Simulation summary

With DFT (r2SCAN), we obtain for the (211) surface plane of Bi2Sr5O2 (space group P4/mmm, no. 123) a surface energy γ of 0.7 J m-2.
With DFT (r2SCAN), we obtain for PtAgTe4 (space group P2/m, no. 10) a mean atomic volume of 27 Å³ per atom.
Calculations on CuZr4N2 (space group Cmcm, no. 63) with hybrid DFT (HSE06) yield a theoretical band gap of 0.0 eV.
Calculations on the (001) surface plane of Tl2I3O9 (space group P-1, no. 2) with DFT (r2SCAN) yield an IP of 6.4 eV.
Calculations on Bi4SbSi5O18 (space group Pm, no. 6) with hybrid DFT (HSE06) yield a theoretical band gap of 1.9 eV.
Calculations on an oxygen interstitial in Bi2Sr2Se5 (space group P-3m1, no. 164) with the study of a defect (r2SCAN+rVV10, against HSE06's band edges) yield a formation energy of the defect with the Fermi level at mid-gap, under growth conditions that favour it of 1.03 eV and a formation energy of the interstitial with the Fermi level at midgap, referenced to the pure element of -0.94 eV.
Calculations on dithallium tritelluride (space group C2/c, no. 15) with DFT (r2SCAN) yield a net magnetic moment μ of 0.0 μ_B/atom.
Calculations on Hg2Ag (space group I4/mmm, no. 139) with r2SCAN+rVV10 yield a mean atomic volume of 21 Å³ per atom.
Calculations on AlSb (space group F-43m) with r2SCAN+rVV10 yield an enthalpy of formation of -0.2 eV atom⁻¹. In experiments on AlSb (F-43m), the formation enthalpy is -50.4 kJ/mol, or -0.261 eV/atom (298 K).
With r2SCAN+rVV10, we obtain for sodium monophosphide (space group P212121, no. 19) a mean atomic volume of 21 Å³ per atom. As measured, NaP (P212121) has a volume of 21.60 Å³/atom (diffraction).
With DFT (r2SCAN), we obtain for the (100) surface plane of manganese disilicide (space group P4/mmm, no. 123) a surface energy γ of 1.9 J m-2.
With r2SCAN+rVV10, we obtain for a neutral tin vacancy in SnPt2K2 (space group C2/c, no. 15) a total magnetic moment change ΔM upon vacancy formation of 0.00 Bohr magnetons.